Calculated properties

1. CdZnMg₃ (Imm2): r2SCAN (remark: without LO-TO splitting) highest zone-center phonon frequency 280 cm-1
2. CdRu₂Ba (R3̄m): PET-OMat-S (machine-learned potential) (remark: without LO-TO splitting) highest zone-center phonon frequency 235 cm-1
3. Au₄Pd₂Sr (I4/mmm): PET-MAD-S 1.6 (machine-learned potential) (remark: without LO-TO splitting) highest zone-center phonon frequency 197 cm-1
4. CaBaPBr (R3m): PET-OMat-S+D3(BJ) (machine-learned potential) (remark: without LO-TO splitting) highest zone-center phonon frequency 247 cm-1
5. GaIn₃Se₄ (R3m), ε_biax = +3% in the (0001) plane, all other strains zero: rVV10 (remark: without LO-TO splitting) highest zone-center phonon frequency 226 cm-1
6. BiCu₂CsCl₆ (R3̄): r2SCAN+D4 (remark: without LO-TO splitting) highest zone-center phonon frequency 273 cm-1
7. RbCsGeBr₄ (I4mm), ε_biax = +2% in the (110) plane, all other strains zero: PBEsol (remark: without LO-TO splitting) highest zone-center phonon frequency 123 cm-1
8. ZnIrNb (P6̄m2): HSE06 (remark: without LO-TO splitting) highest zone-center phonon frequency 258 cm-1
9. Fe₂MgSiP (I4mm): SevenNet-l3i5 (machine-learned potential) (remark: without LO-TO splitting) highest zone-center phonon frequency 422 cm-1
10. PbGaO₃ (P3̄1m), at the lattice parameters of AlPbO₃: r2SCAN (remark: without LO-TO splitting) highest zone-center phonon frequency 712 cm-1
11. PoAlGaO₄ (I4̄m2): r2SCAN (remark: without LO-TO splitting) highest zone-center phonon frequency 815 cm-1
12. AlGaPN (P3m1): PBEsol (remark: without LO-TO splitting) highest zone-center phonon frequency 659 cm-1
13. chalcopyrite copper gallium selenide: PET-OMat-S (machine-learned potential) (remark: without LO-TO splitting) highest zone-center phonon frequency 230 cm-1; vs lab value: highest zone-centre phonon = 273 cm⁻¹ (chalcopyrite, single crystal, E mode, Raman)
14. Cr₃V₂ (I4/mmm): PBEsol (remark: without LO-TO splitting) highest zone-center phonon frequency 338 cm-1
15. NbIr5Al4 (P4/mmm): PET-OMAD-S (machine-learned potential) (remark: without LO-TO splitting) highest zone-center phonon frequency 419 cm-1
16. Y2Co4AlGa3 (Amm2): MACE-MPA-0 (machine-learned potential) (remark: without LO-TO splitting) highest zone-center phonon frequency 349 cm-1
17. LaCaSi₂ (Amm2): HSE12 (remark: without LO-TO splitting) highest zone-center phonon frequency 346 cm-1
18. ScSeF (C2/m), (001) biaxial strain, ε = +1.5%: r2SCAN+D3(BJ) (remark: without LO-TO splitting) highest zone-center phonon frequency 383 cm-1
19. RhW₂ (Fd3̄m), at the lattice parameters of Cr₂Rh: r2SCAN (remark: without LO-TO splitting) highest zone-center phonon frequency 466 cm-1
20. In₂Bi₂S₅O (P1): r2SCAN (remark: without LO-TO splitting) highest zone-center phonon frequency 470 cm-1
21. TaK₃S₄ (I4̄3m): PBEsol (remark: without LO-TO splitting) highest zone-center phonon frequency 418 cm-1
22. ZnHgMg₂Te₄ (R3m): PBEsol (remark: without LO-TO splitting) highest zone-center phonon frequency 275 cm-1
23. Ga₃InAs₃N (Pm), +1.2% [001] uniaxial strain: PET-MAD-S 1.6 (machine-learned potential) (remark: without LO-TO splitting) highest zone-center phonon frequency 537 cm-1
24. NaRbTeCl₆ (P312): r2SCAN (remark: without LO-TO splitting) highest zone-center phonon frequency 278 cm-1
25. NbScSr₂O₆ (C2/m), shear strain of +1.2% between the [001] and [010] directions: PBEsol (remark: without LO-TO splitting) highest zone-center phonon frequency 806 cm-1
26. thallium(I) hexafluoroantimonate (TlSbF₆) (C2/m), ε_biax = +1% in the (001) plane, all other strains zero: PBEsol (remark: without LO-TO splitting) highest zone-center phonon frequency 610 cm-1
27. AlCuTa (P4/nmm): PBEsol (remark: without LO-TO splitting) highest zone-center phonon frequency 287 cm-1
28. LaClBrI (R3m): r2SCAN+D3(BJ) (remark: without LO-TO splitting) highest zone-center phonon frequency 274 cm-1
29. ZnMgNa₂As₂ (P4̄m2): PET-OMAD-S (machine-learned potential) (remark: without LO-TO splitting) highest zone-center phonon frequency 303 cm-1
30. WP2 (Cmc21): PET-OMAD-S (machine-learned potential) (remark: without LO-TO splitting) highest zone-center phonon frequency 520 cm-1; vs lab value: highest zone-centre phonon = 550 cm⁻¹ (single crystal, Raman scattering)
31. Al₂LiHf₃ (P4/mmm): r2SCAN (remark: without LO-TO splitting) highest zone-center phonon frequency 382 cm-1
32. rhombohedral double perovskite TaBiBa₂O₆, at 20 GPa: r2SCAN (remark: without LO-TO splitting) highest zone-center phonon frequency 875 cm-1